First-principles data

## TbRb3Cl6 (R3)
r2SCAN results
heat of formation: -2.44 eV per atom

## TiLi2Br6 (P-31m)
r2SCAN+rVV10 results
mean atomic volume: 25.2 Å^3/atom

## delafossite AgLuO2
G0W0@r2SCAN (with r2SCAN's spin-orbit coupling added) results
minimum vertical band gap from one-shot GW with spin-orbit coupling: 4.59 eV
theoretical G₀W₀+SOC gap difference Eg(direct) − Eg(fundamental): 0.69 eV

## Tl3Mg (Imm2)
r2SCAN with spin-orbit coupling results
r2SCAN mean spin splitting at EF: 114 meV

## ThLa2O5 (R-3m), temperature: 300
Boltzmann equation in PET-MAD, on a structure that the potential relaxed and DFT didn't results
average lattice thermal conductivity at 300 K from the Boltzmann transport equation with a machine-learned potential: 3.53 W/(m K)
lattice thermal conductivity (LTC) along the highest-LTC direction, MLFF-based BTE, 300 K: 4.16 W/(m K)
phonon thermal conductivity κph in the direction where it is lowest, from the Boltzmann equation with an ML potential at 300 K: 2.26 W/(m K)
ratio of largest to smallest principal lattice thermal conductivity at 300 K from the phonon Boltzmann equation with a machine-learnt potential: 1.84
direction-averaged LTC in the isotopically pure limit at 300 K (MLP-based phonon BTE): 3.53 W/(m K)
MLIP-BTE average phonon linewidth normalized by frequency at 300 K: 3.6 %

## SnH2·NH3·H2O (P2_1)
r2SCAN+rVV10 results
heat of formation: -0.39 eV per atom

## CaHg2Ge2 (I4/mmm)
r2SCAN results
mass per unit volume: 8.23 g cm⁻³
formation energy ΔEcp relative to the most competing phases: 173 meV atom⁻¹
cohesive energy per atom: 2.32 eV per atom
density of states at the Fermi level: 0.15 per eV per atom

## silver tetrabromomercurate(II) (P-42m)
r2SCAN results
theoretical E_gap: 1.49 eV

## Nb4LaKO12 (Pm)
r2SCAN results
mass per unit volume: 4.96 g cm⁻³
cohesive energy per atom: 6.62 eV per atom

## SrS2 (I4/mcm)
r2SCAN, at 300 K with vibrations results
r2SCAN volume at 300 K including vibrational effects: 24.39 Å^3/atom

## LuAlC (Cmcm)
r2SCAN results
mean atomic volume: 15.3 Å^3/atom

## Ag3TlS2 (C2/m)
r2SCAN results
heat of formation: -0.20 eV per atom
measured: Ag3TlS2 (phase not stated): formation enthalpy -118 kJ/mol, or -0.2038 eV/atom (298 K, EMF)

## TiNa2O3 (C2/m)
HSE06 results
heat of formation: -2.50 eV per atom
measured: TiNa2O3 (phase not stated): formation enthalpy -1591.2 kJ/mol (298 K)

## TlGeF3 (Cm)
rev-vdW-DF2 results
net magnetization: 0.00 μ_B/atom

## TaCuCl6 (R-3)
r2SCAN results
high-frequency dielectric constant ε∞: 6.39
minimum optical vibrational frequency: 26 cm⁻¹
highest zone-centre vibrational frequency including the LO shift: 374 cm⁻¹
in-phase vibration frequency of Cu and its periodic replicas: 68 cm⁻¹

## bismuth trioxide (P-3m1)
r2SCAN results
mean atomic volume: 15.3 Å^3/atom
measured: Bi2O3 (P-421c): volume 16.88 Å³/atom (diffraction)